crystal & symmetry & case & expt. & method & remark & result \\
\hline
CaLaZnIn & F-43m & - & - & r2SCAN+SOC & - & formation energy per atom -0.5 eV per atom \\
Ga3AlN4 & P3m1 & +2.4% biaxial strain in the (0001) plane & Ga3AlN4 (alloy, P63mc): band gap 3.95 eV (film, 106 nm, 300 K, spectroscopic ellipsometry) & vdW-DF3-opt2 & - & calculated smallest direct gap 1.935 eV \\
ZnCdSn2P2As2 & C2 & - & - & PBEsol & without LO-TO splitting & highest-frequency Γ mode without LO–TO splitting 322 cm⁻¹ \\
Rh5Pd & P4/mmm, #123 & - & - & MS-PBEl & - & volume 14 Å³ per atom \\
ScPd2In2 & P-3m1, #164 & - & - & SCAN+rVV10 & - & DOS within ~0.2 eV of E_F 0.316 states/eV per atom \\
chalcopyrite CuTlTe2 & - & - & - & PBEsol & - & bulk modulus 46 GPa \\
V4WAl & P4/mmm, #123 & - & - & r2SCAN & - & cell length a 3.081 Å; cell parameter along the c axis 8.823 Å; theoretical density 8.219 g/cc; mean nearest-neighbour distance 2.588 Å; mean bond length at the W site for 14-fold coordination 2.815 Å \\
SbAlPAs & Cc & - & - & PBEsol & - & theoretical density 4.835 g/cc; mean nearest-neighbour distance 2.460 Å; cell length a 8.707 Å; lattice constant b 7.794 Å; cell parameter along the c axis 6.707 Å; β (conventional cell) 129.8 deg \\
In2GaAl2Sb5 & R3m, #160 & - & - & r2SCAN & - & formation energy per atom -0.2 eV per atom \\
BaSrPCl & R3m & - & - & r2SCAN & - & cell length a 4.540 Å; cell parameter along the c axis 22.04 Å; theoretical density 3.690 g/cc; mean nearest-neighbour distance 3.116 Å; mean bond length at the Cl site for 6-fold coordination 3.329 Å \\
In2Ga2TeSe5 & Cm, #8 & - & - & r2SCAN+D3(BJ) & - & formation energy per atom -0.6 eV per atom \\
CaCu5 & F-43m & - & - & WC & - & DOS within ~0.2 eV of E_F 0.509 states/eV per atom \\
HfSn2O6 & P-31m, #162 & +2.4% uniaxial deformation along [0001] & - & r2SCAN & - & ε_s 17 \\
Ga2AlP2As & P-3m1, #164 & P = 3 GPa & - & HSE06 & - & wavenumber of the lowest-lying optical phonon at the Brillouin zone centre (negative if imaginary) 77.29 cm⁻¹ \\
Ge4F4I3Br & Cm, #8 & - & - & r2SCAN+rVV10 & - & volume 25 Å³ per atom \\
Ti3InO & Pm-3m, #221 & - & - & HISS & - & net spin moment 1.0 μB/atom \\